Mg<sub>2</sub>CuO<sub>3</sub> (Immm) | GGA-PBE | lattice parameter a: 3.018 Å | b-axis lattice constant: 4.243 Å | unit-cell edge length c: 9.028 Å | ρ<sub>calc</sub>: 4.601 g/cm^3 | mean distance to the closest neighbouring atom: 2.118 Å | shortest Mg–neighbor distance in the first coordination shell: 2.116 Å
Ba<sub>3</sub>CoGe<sub>5</sub>O<sub>14</sub> (P321) | PBE+U | lattice parameter a: 8.598 Å | unit-cell edge length c: 5.370 Å
ordered FeSn<sub>0.5</sub>Si<sub>0.5</sub> (P-6m2) | GGA-PBEsol | lattice parameter a: 5.013 Å | unit-cell edge length c: 8.189 Å | ρ<sub>calc</sub>: 7.226 g/cm^3 | mean distance to the closest neighbouring atom: 2.444 Å
CdHgSTe (P2), +3% biaxial strain in the (100) plane | GGA-PBE | lattice parameter a: 7.612 Å | b-axis lattice constant: 4.473 Å | unit-cell edge length c: 10.33 Å | ρ<sub>calc</sub>: 6.698 g/cm^3 | mean distance to the closest neighbouring atom: 2.650 Å | shortest Cd–neighbor distance in the first coordination shell: 2.548 Å
ErMn6Ge6 (P6/mmm) | GGA-PBE | lattice parameter a: 5.177 Å | unit-cell edge length c: 8.115 Å; vs measured: a = 5.221, c = 8.142 Å
Ti3Pd4NiSi8 (Pm) | GGA-PBE | lattice parameter a: 4.927 Å | b-axis lattice constant: 3.582 Å | unit-cell edge length c: 13.42 Å | ρ<sub>calc</sub>: 6.037 g/cm^3 | mean distance to the closest neighbouring atom: 2.439 Å | conventional unit-cell parameter β: 98.04 °
Hf<sub>4</sub>NiP (P4/mcc) | GGA-PBE | lattice parameter a: 6.414 Å | unit-cell edge length c: 5.226 Å
Zn2MnAs2O9 (I4cm) | PBE+U | lattice parameter a: 9.309 Å | unit-cell edge length c: 9.629 Å
ordered Ba<sub>0.5</sub>Sr<sub>0.5</sub>TiO<sub>3</sub> (Cm), biaxial ε<sub>∥</sub> = +3%, (001) plane | GGA-PBE | lattice parameter a: 5.850 Å | b-axis lattice constant: 5.829 Å | unit-cell edge length c: 7.800 Å | ρ<sub>calc</sub>: 5.203 g/cm^3 | mean distance to the closest neighbouring atom: 2.044 Å | shortest Sr–neighbor distance in the first coordination shell: 2.619 Å
ZrMoN2 (C2/m) | GGA-PBEsol | lattice parameter a: 15.23 Å | b-axis lattice constant: 3.022 Å | unit-cell edge length c: 5.735 Å | ρ<sub>calc</sub>: 8.120 g/cm^3 | mean distance to the closest neighbouring atom: 2.174 Å | conventional unit-cell parameter β: 90.28 °
In<sub>2</sub>AlAs<sub>3</sub> (Cm), Imm2 configuration | GGA-PBE | lattice parameter a: 7.385 Å | b-axis lattice constant: 12.78 Å | unit-cell edge length c: 4.259 Å | ρ<sub>calc</sub>: 4.869 g/cm^3 | mean distance to the closest neighbouring atom: 2.546 Å
La2YLuO6 (P21/c) | GGA-PBE | lattice parameter a: 5.862 Å | b-axis lattice constant: 6.059 Å | unit-cell edge length c: 10.31 Å | ρ<sub>calc</sub>: 7.023 g/cm^3 | mean distance to the closest neighbouring atom: 2.251 Å | conventional unit-cell parameter β: 124.5 °
ordered Ba<sub>0.8</sub>Sr<sub>0.2</sub>ZrO<sub>3</sub> (Cmmm), biaxial ε<sub>∥</sub> = +0.75%, (001) plane | GGA-PBE | lattice parameter a: 6.009 Å | b-axis lattice constant: 30.03 Å | unit-cell edge length c: 4.200 Å | ρ<sub>calc</sub>: 5.842 g/cm^3 | mean distance to the closest neighbouring atom: 2.284 Å | shortest Zr–neighbor distance in the first coordination shell: 2.100 Å
ScInGa<sub>2</sub>O<sub>6</sub> (Cm) | GGA-PBEsol | lattice parameter a: 12.13 Å | b-axis lattice constant: 3.136 Å | unit-cell edge length c: 6.360 Å | ρ<sub>calc</sub>: 5.643 g/cm^3 | mean distance to the closest neighbouring atom: 1.940 Å | conventional unit-cell parameter β: 105.9 °
ScBAs<sub>2</sub> (Cm), biaxial ε<sub>∥</sub> = -1.5%, (001) plane | GGA-PBE | lattice parameter a: 15.18 Å | b-axis lattice constant: 3.395 Å | unit-cell edge length c: 8.354 Å | ρ<sub>calc</sub>: 4.970 g/cm^3 | mean distance to the closest neighbouring atom: 2.229 Å | shortest Sc–neighbor distance in the first coordination shell: 2.504 Å
NbWTe4 (P-6m2), -2% uniaxial strain along [1-100] | rev-vdW-DF2 | lattice parameter a: 3.552 Å | unit-cell edge length c: 13.98 Å | ρ<sub>calc</sub>: 8.452 g/cm^3 | mean distance to the closest neighbouring atom: 2.758 Å | shortest Te–neighbor distance in the first coordination shell: 2.733 Å | longest Te–neighbour distance in the first coordination sphere: 2.795 Å
Fe<sub>5</sub>CoNi<sub>4</sub> (P2/m), biaxial ε<sub>∥</sub> = -0.5%, (001) plane | GGA-PBEsol | lattice parameter a: 4.292 Å | b-axis lattice constant: 2.448 Å | unit-cell edge length c: 10.26 Å | ρ<sub>calc</sub>: 8.924 g/cm^3 | mean distance to the closest neighbouring atom: 2.448 Å | shortest Ni–neighbor distance in the first coordination shell: 2.448 Å
B2 MgAg | r²SCAN | lattice parameter a: 3.300 Å | ρ<sub>calc</sub>: 6.108 g/cm^3 | mean distance to the closest neighbouring atom: 2.858 Å; vs measured: a = 3.287 Å (CsCl type (B2)), density = 6.07 g/cm³ (beta', single crystal, 200 K)
TiTaNbCo<sub>9</sub> (Amm2), +1% uniaxial deformation along [100] | GGA-PBE | lattice parameter a: 3.656 Å | b-axis lattice constant: 5.103 Å | unit-cell edge length c: 15.31 Å | ρ<sub>calc</sub>: 9.911 g/cm^3 | mean distance to the closest neighbouring atom: 2.531 Å | shortest Co–neighbor distance in the first coordination shell: 2.510 Å
CeNi<sub>2</sub>Ge<sub>2</sub> (I4/mmm) | GGA-PBEsol | lattice parameter a: 4.082 Å | unit-cell edge length c: 9.653 Å | ρ<sub>calc</sub>: 8.318 g/cm^3 | mean distance to the closest neighbouring atom: 2.506 Å; vs measured: a = 4.15, c = 9.854 Å (ThCr2Si2 type)
WP (P-6m2), under 10 GPa | GGA-PBE | lattice parameter a: 3.192 Å | unit-cell edge length c: 3.191 Å | ρ<sub>calc</sub>: 12.67 g/cm^3 | mean distance to the closest neighbouring atom: 2.438 Å | average W-site bond length (6 nearest neighbors): 2.438 Å; vs measured: WP (Pnma) at ambient pressure: density = 12.365 g/cm³ (X-ray)
Re<sub>3</sub>Mn<sub>3</sub>In<sub>2</sub>C<sub>2</sub> (P4mm) | GGA-PBEsol (remark: not the ground state) | lattice parameter a: 4.036 Å | unit-cell edge length c: 7.994 Å | ρ<sub>calc</sub>: 12.46 g/cm^3 | mean distance to the closest neighbouring atom: 2.139 Å | shortest Mn–neighbor distance in the first coordination shell: 1.881 Å | longest Mn–neighbour distance in the first coordination sphere: 2.019 Å
Pb2ZrHfO6 (P4/mmm) | GGA-PBE | lattice parameter a: 4.176 Å | unit-cell edge length c: 8.353 Å | ρ<sub>calc</sub>: 8.893 g/cm^3 | mean distance to the closest neighbouring atom: 2.258 Å
ordered Sn<sub>0.5</sub>Si<sub>0.5</sub>O<sub>2</sub> (Pmn2<sub>1</sub>), biaxial ε<sub>∥</sub> = +1.5%, (100) plane | GGA-PBEsol | lattice parameter a: 2.934 Å | b-axis lattice constant: 9.241 Å | unit-cell edge length c: 4.496 Å | ρ<sub>calc</sub>: 5.742 g/cm^3 | mean distance to the closest neighbouring atom: 1.877 Å | shortest Sn–neighbor distance in the first coordination shell: 2.006 Å
Ta2WMoP4 (Pmm2) | r²SCAN | lattice parameter a: 3.274 Å | b-axis lattice constant: 6.502 Å | unit-cell edge length c: 5.674 Å | ρ<sub>calc</sub>: 10.53 g/cm^3 | mean distance to the closest neighbouring atom: 2.478 Å | shortest Mo–neighbor distance in the first coordination shell: 2.465 Å
Fe<sub>2</sub>Co<sub>3</sub>Ni<sub>3</sub> (P-4m2) | LDA | lattice parameter a: 3.462 Å | unit-cell edge length c: 6.806 Å | ρ<sub>calc</sub>: 9.456 g/cm^3 | mean distance to the closest neighbouring atom: 2.420 Å | shortest Co–neighbor distance in the first coordination shell: 2.419 Å | longest Co–neighbour distance in the first coordination sphere: 2.448 Å
HfMoS<sub>4</sub> (P-6m2) | PBE+D3(BJ) | lattice parameter a: 3.324 Å | unit-cell edge length c: 12.03 Å | ρ<sub>calc</sub>: 5.811 g/cm^3 | mean distance to the closest neighbouring atom: 2.474 Å | shortest S–neighbor distance in the first coordination shell: 2.441 Å | longest S–neighbour distance in the first coordination sphere: 2.507 Å
TiWO<sub>5</sub> (Pmm2) | r²SCAN | lattice parameter a: 3.815 Å | b-axis lattice constant: 12.67 Å | unit-cell edge length c: 3.811 Å | ρ<sub>calc</sub>: 5.620 g/cm^3 | mean distance to the closest neighbouring atom: 1.816 Å | shortest Ti–neighbor distance in the first coordination shell: 1.741 Å
TiV4CuBi2 (I4/mcm) | GGA-PBE | lattice parameter a: 10.49 Å | unit-cell edge length c: 4.951 Å
magnesite (MgCO<sub>3</sub>) (R-3c) | GGA-PBE | lattice parameter a: 4.685 Å | unit-cell edge length c: 15.18 Å | ρ<sub>calc</sub>: 2.912 g/cm^3 | mean distance to the closest neighbouring atom: 1.463 Å; vs measured: a = 4.633, c = 15.018 Å (powder XRD), density = 2958 kg/m³ (trigonal, 298 K)
Pt<sub>3</sub>Pd<sub>5</sub>Ge<sub>8</sub> (Pm) | GGA-PBE | lattice parameter a: 5.812 Å | b-axis lattice constant: 3.679 Å | unit-cell edge length c: 12.51 Å | ρ<sub>calc</sub>: 10.54 g/cm^3 | mean distance to the closest neighbouring atom: 2.516 Å | conventional unit-cell parameter β: 90.04 °
Fe<sub>2</sub>AgF<sub>6</sub> (P4<sub>2</sub>nm) | PBE+U | lattice parameter a: 5.045 Å | unit-cell edge length c: 9.874 Å